{"formula": "RhCo", "sg": "#166", "case": "under biaxial strain of -1% in the (11-20) plane", "xc": "MACE-MPA-0 (machine-learned potential)", "volume [Å³ per atom]": 12.7}
{"formula": "In4AlGa3N7P", "sg": "#6", "xc": "PET-MAD-S 1.6 (machine-learned potential)", "volume [Å³ per atom]": 14.2}
{"formula": "Li2TaNbO6", "sg": "Fm-3m", "case": "at 2.5 GPa", "xc": "DFT (LDA)", "volume [Å³ per atom]": 11.8}
{"formula": "orthorhombic NiGe", "sg": "Pnma", "xc": "MACE-MPA-0 (machine-learned potential)", "volume [Å³ per atom]": 13.7, "measured": "volume 13.40 Å³/atom (diffraction)"}
{"formula": "Ba2ZrTiO6", "sg": "#225", "xc": "SevenNet-l3i5 (machine-learned potential)", "volume [Å³ per atom]": 14.2}
{"formula": "PtTe", "sg": "#166", "case": "under uniaxial strain of +2% in the [1-100] direction", "xc": "PBE+D3(BJ)", "volume [Å³ per atom]": 22.4, "measured": "unstrained PtTe (R-3m): volume 22.65 Å³/atom (diffraction)"}
{"formula": "TaWRu", "sg": "#38", "xc": "MACE-MPA-0 (machine-learned potential)", "volume [Å³ per atom]": 16.0}
{"formula": "cubic perovskite LAO", "case": "under uniaxial strain of +3% in the [110] direction", "xc": "PBE+D3", "volume [Å³ per atom]": 11.1, "measured": "unstrained LaAlO3 (Pm-3m): volume 11.08 Å³/atom (diffraction)"}
{"formula": "fluorite-type CoSi2", "sg": "Fm-3m", "xc": "PET-OMAD-S (machine-learned potential)", "volume [Å³ per atom]": 12.5, "measured": "volume 12.87 Å³/atom (diffraction)"}
{"formula": "Sn4GeSe10", "sg": "#164", "case": "under uniaxial strain of +1.2% in the [1-100] direction", "xc": "MACE-MPA-0+D3(BJ) (machine-learned potential)", "volume [Å³ per atom]": 25.0}
{"formula": "lithium zinc thiophosphate", "sg": "#82", "case": "pressure: 2 GPa", "xc": "DFT-PBEsol", "volume [Å³ per atom]": 19.7, "measured": "LiZnPS4 (I-4) at ambient pressure: volume 20.96 Å³/atom (diffraction)"}
{"formula": "Fe7Ru", "sg": "#187", "xc": "optB88-vdW", "volume [Å³ per atom]": 10.7}
{"formula": "Y2BiO2", "sg": "#139", "case": "under biaxial strain of -0.75% in the (001) plane", "xc": "PET-OMAD-S (machine-learned potential)", "volume [Å³ per atom]": 19.4}
{"formula": "SnSi4C5", "sg": "#160", "xc": "GFN1-xTB (tight binding)", "volume [Å³ per atom]": 11.7}
{"formula": "WSiO4", "sg": "#52", "xc": "DFT (LDA)", "volume [Å³ per atom]": 12.2}
{"formula": "tetragonal strontium carbide", "sg": "#139", "xc": "DFT-PBEsol", "volume [Å³ per atom]": 18.5, "measured": "volume 19.09 Å³/atom (diffraction)"}
{"formula": "CsAgF2", "sg": "P4/mmm", "xc": "DFT-PBE", "volume [Å³ per atom]": 22.5}
{"formula": "ZrTiGe2Si2", "sg": "C2", "xc": "DFT-PBEsol", "volume [Å³ per atom]": 15.8}
{"formula": "Cs2TeCl3I3", "sg": "R3m", "xc": "DFT-PBEsol", "volume [Å³ per atom]": 39.0}
{"formula": "CaSr3", "sg": "#221", "xc": "DFT-PBE", "volume [Å³ per atom]": 51.4}
{"formula": "SnGe4SeTe4", "sg": "R3m", "case": "+0.75% uniaxial strain along [0001]", "xc": "DFT-PBEsol", "volume [Å³ per atom]": 26.4}
{"formula": "Ti2NbVO8", "sg": "#47", "xc": "DFT-PBEsol", "volume [Å³ per atom]": 10.6}
{"formula": "MgO", "sg": "Fm-3m", "case": "+1.6% biaxial strain in the (001) plane", "xc": "SevenNet-0 (machine-learned potential)", "volume [Å³ per atom]": 9.8, "measured": "unstrained MgO (Fm-3m): volume 9.35 Å³/atom (300 K, diffraction)"}
{"formula": "V2MoS6", "sg": "P42/mnm", "case": "at 10 GPa", "xc": "PET-OMAD-S (machine-learned potential)", "volume [Å³ per atom]": 15.7}